Calculated properties

formula & symmetry & case & measured & theory & remark & result \\
\hline
Pt8Ag & P-31m & (10-10) surface, 8.3 Å film & - & r2SCAN+rVV10 & - & D(E) averaged from about 0.2 eV below to about 0.2 eV above E$_F$ 1.619 states/eV per atom \\
Mo1 S3 W1 & Pm & - & - & LAK & - & D(E) averaged from about 0.4 eV below to about 0.4 eV above E$_F$ 0.344 states/eV per atom \\
Al3As2Sb & Pmn21 & (100) surface, 12.4 Å film & - & TASK & - & calculated minimum vertical band gap 1.745 eV \\
Mo8 W1(100) surface & I4/mmm & thickness t = 9.4 Å & - & r2SCAN+SOC & doubtful: it includes the strain energy of another functional's geometry & specific surface energy 3.46 J/m² \\
As2 Bi1 Se1 Y4 & P2/m & neutral vacancy on the Y sublattice (V$_\text{Y}$) (next to 3 As, 2 Bi and 1 Se), calculated in a cell of 32 atoms & - & optPBE-vdW & - & D(E) averaged from about 0.4 eV below to about 0.4 eV above E$_F$ 0.217 states/eV per atom \\
Hf3 Ni2 Zn9(001) surface & Immm & thickness t = 10.9 Å & - & r2SCAN & - & specific surface energy 1.53 J/m² \\
Ge1 Sc2 Te1(11$\bar{2}$0) surface & R3m & thickness t = 4.0 Å & - & HSE06 & - & electron affinity (EA) 3.70 eV \\
Ge1 Rb2 Zn1 & Cmcm & neutral vacancy on the Zn sublattice (V$_\text{Zn}$), vs. pure elements, 32 atoms/cell & - & vdW-DF3-opt2 & doubtful: it includes the strain energy of another functional's geometry & E$_{form}$ 1.51 eV \\
scandium(III) selenide & R$\bar{3}$m & - & - & r2SCAN+D3(BJ) & - & formation energy per atom -1.93 eV per atom \\
Al1 Fe4 Si2 V1(11$\bar{2}$0) surface & R$\bar{3}$m & thickness t = 5.9 Å & - & WC & - & work function Φ 4.77 eV \\
Pt3AuSb8 & R-3 & (0001) surface, 3.8 Å film & - & r2SCAN+SOC & - & work function Φ 4.37 eV \\
AlB2-type niobium diboride & P6/mmm & - & a = 3.11, c = 3.268 Å (powder, 300 K, X-ray diffraction), density = 6.8 g/cm³ (hexagonal, 298 K) & r2SCAN & - & unit-cell edge length a 3.101 Å; c-axis length 3.325 Å; density 6.869 g/cc; average nearest-neighbor distance ⟨d$_{NN}$⟩ 2.008 Å; average distance between Nb and its 12 nearest neighbours 2.443 Å \\
corundum-type vanadium(III) oxide(10$\bar{1}$1) surface & - & thickness t = 6.0 Å & bulk V2O3 (phase not stated): band gap = 0.6 eV (approximate, insulating phase below about 150 K) & r2SCAN+D3(BJ) & doubtful: the gap is so narrow that the bands may be crossed or inverted & calculated VBM–CBM gap 0.02 eV \\
Ga2Al2P3As & P3m1 & (11-20) surface, 3.9 Å film & - & r2SCAN+D4 & - & calculated VBM–CBM gap 2.32 eV \\
TiAl3-type Pd$_3$In & I4/mmm & Al substitutional on In (Al$_\text{In}$), 1 out of 8 & - & r2SCAN & - & substitution energy -0.39 eV \\
Al4 Co3 Mn8 Ni1 & P$\bar{4}$3m & - & - & r2SCAN & - & calculated VBM–CBM gap 0.00 eV \\